{"compound": "GaIn3N2Sb2", "space_group": "Pm", "system": "+2.4% uniaxial strain along [001], other dimensions held", "method": "DFT-PBEsol", "remark": "doubtful: the average over energy may be far from the value at the Fermi level itself, and can even change the other way", "density of states within about 0.2 eV of the Fermi level [states/eV per atom]": 0.319}
{"compound": "Fe7Ge", "space_group": "Fm-3m", "method": "SCAN+rVV10", "density of states within about 0.2 eV of the Fermi level [states/eV per atom]": 0.680, "spin polarisation near the Fermi level [%]": -45.40, "largest spin moment on one atom [μB]": 2.856}
{"compound": "MnFeGe", "space_group": "Pmmn", "system": "+2.4% biaxial strain in the (001) plane", "method": "optB88-vdW", "density of states within about 0.2 eV of the Fermi level [states/eV per atom]": 0.580, "spin polarisation near the Fermi level [%]": -43.65, "largest spin moment on one atom [μB]": 2.848}
{"compound": "Mn3Ir4Ga", "space_group": "Pmmm", "system": "-1.6% biaxial strain in the (001) plane", "method": "DFT-PBEsol", "remark": "doubtful", "density of states within about 0.2 eV of the Fermi level [states/eV per atom]": 0.593, "spin polarisation near the Fermi level [%]": 2.88, "largest spin moment on one atom [μB]": 2.838, "energy relative to the unstrained cell [meV/atom]": 9.541, "mean in-plane stress, positive in tension [GPa]": -7.373}
{"compound": "cubic Laves phase ScNi2", "method": "LDA (VWN)", "density of states within about 0.2 eV of the Fermi level [states/eV per atom]": 0.704}
{"compound": "Co4AuSn5", "space_group": "P4/mmm", "method": "LAK", "density of states within about 0.2 eV of the Fermi level [states/eV per atom]": 0.438, "spin polarisation near the Fermi level [%]": -15.09, "largest spin moment on one atom [μB]": 1.316}
{"compound": "HfTe", "space_group": "P4/nmm", "system": "+2.4% biaxial strain in the (001) plane", "method": "LDA (VWN)", "density of states within about 0.2 eV of the Fermi level [states/eV per atom]": 0.617, "mean Fermi velocity [10⁵ m/s]": 3.214}
{"compound": "Ti2TaIr", "space_group": "P4/mmm", "method": "DFT-PBEsol", "density of states within about 0.2 eV of the Fermi level [states/eV per atom]": 0.899, "mean Fermi velocity [10⁵ m/s]": 3.665, "energy relative to the Ama2 structure [meV/atom]": 74.48}
{"compound": "Cd3SbI3", "space_group": "Pm-3m", "method": "optB88-vdW", "density of states within about 0.2 eV of the Fermi level [states/eV per atom]": 0.328, "shear modulus (Hill average) [GPa]": 16.63, "Young's modulus (Hill average) [GPa]": 43.40, "elastic constant C11 [GPa]": 76.21, "elastic constant C12 [GPa]": 17.52, "elastic constant C44 [GPa]": 11.15}
{"compound": "NbMo2Se4Te2", "space_group": "P3m1", "method": "DFT (LDA)", "density of states within about 0.2 eV of the Fermi level [states/eV per atom]": 0.466}
{"compound": "HfNi6As", "space_group": "P4/mmm", "method": "r2SCAN-L", "density of states within about 0.2 eV of the Fermi level [states/eV per atom]": 0.494}
{"compound": "LaIrCu", "space_group": "Imma", "method": "DFT (LDA)", "density of states within about 0.2 eV of the Fermi level [states/eV per atom]": 0.472}
{"compound": "NpIr2", "space_group": "Fd-3m", "method": "DFT-PBEsol", "density of states within about 0.2 eV of the Fermi level [states/eV per atom]": 2.346, "spin polarisation near the Fermi level [%]": 62.59, "largest spin moment on one atom [μB]": 3.399, "experiment": "ordered moment 0.6 μB (polycrystal, for Np, 237Np Mössbauer hyperfine field)"}
{"compound": "La2Zn6SiGe", "space_group": "Amm2", "method": "DFT-r2SCAN", "density of states within about 0.2 eV of the Fermi level [states/eV per atom]": 0.244}
{"compound": "Pd3Co5", "space_group": "Pmm2", "method": "DFT-r2SCAN", "density of states within about 0.2 eV of the Fermi level [states/eV per atom]": 0.605, "spin polarisation near the Fermi level [%]": -58.16, "largest spin moment on one atom [μB]": 2.075}
{"compound": "VIr3", "space_group": "I4/mmm", "method": "DFT-PBEsol", "density of states within about 0.2 eV of the Fermi level [states/eV per atom]": 0.740, "mean Fermi velocity [10⁵ m/s]": 4.172, "shear modulus (Hill average) [GPa]": 213.5, "Young's modulus (Hill average) [GPa]": 532.3, "elastic constant C11 [GPa]": 546.3, "elastic constant C12 [GPa]": 271.7}